Computed values

[DD-RSH-CAM with spin-orbit coupling] orthorhombic Cu₂ZnGeSe₂S₂ [Pmn2₁]: offset of the lowest direct gap above the band gap calculated with DD-RSH-CAM = 0.00 eV
[r²SCAN+rVV10] orthorhombic Li₃BiMg₂O₆ [Fddd]: electron density-of-states effective mass = 0.64 m₀, valence-band DOS effective mass = 4.96 m₀, smallest splitting between the lowest and next conduction bands near the conduction band minimum = 0.65 eV, lightest principal electron mass = 0.61 m₀, electron effective mass in the heaviest direction = 0.76 m₀, energy separation between the CBM and the opposite-spin conduction band edge = 0.00 eV
[DFT (r2SCAN)] tetragonal LiMg₄RhF₁₂ (110) [I4₁md]: surface energy γ = 0.95 J/m^2
[DFT (r2SCAN)] tetragonal Sr₂Cu₂ZnO₂Te₂ (105) [I4/mmm]: surface energy γ = 0.52 J/m^2
[r²SCAN+rVV10] monoclinic GdSb₁₂As₁₁Te₃₆ [Cm]: G = 17 GPa, tensile modulus = 41 GPa
[r²SCANh] La24V7BO48 [Pm]: energy gap at the r²SCANh level = 2.07 eV
[DFT (r2SCAN)] orthorhombic AlF₃ [Pmmn]: V/N = 13.4 Å3/atom; vs experiment: AlF3 (R-3c): volume 10.90 Å³/atom (diffraction)
[hybrid DFT (HSE06)] cubic Zn₃BeTe₄ [P-43m]: calculated minimum direct energy gap = 2.81 eV, calculated band-gap energy (incl. SOC) = 2.47 eV
[hybrid DFT (HSE06)] orthorhombic BeGeN₂ [Pna2₁]: calculated minimum direct energy gap = 5.03 eV; vs experiment: BeGeN2 (Pmc21): band gap 4.9 eV (powder, diffuse reflectance)
[hybrid DFT (HSE06)] KCaAgSnO4 [P21/c]: calculated minimum direct energy gap = 3.04 eV
[DFT (r2SCAN)] orthorhombic Ca₄MgTe₂Se₃ [Imm2]: V/N = 27.4 Å3/atom
[SCAN] rhombohedral TlBa₂F₇ [R-3]: V/N = 16.8 Å3/atom
[DFT (r2SCAN)] UWC2 [Pnma]: crystallographic density Dx = 14.58 g/cm³, energy relative to the most stable decomposition products = -161 meV/atom, cohesive energy of the solid = 7.54 eV atom⁻¹, D(EF) = 0.56 per eV per atom
[DFT (r2SCAN)] tetragonal Y₄Mg₃S₉ [I4₁/amd]: enthalpy of formation = -2.08 eV atom⁻¹
[DFT (r2SCAN)] orthorhombic Ti₂VBC₂ [Cmcm]: B0 = 259 GPa
[DFT (r2SCAN)] orthorhombic NiPd₅ (131) [Cmmm]: WF = 4.99 eV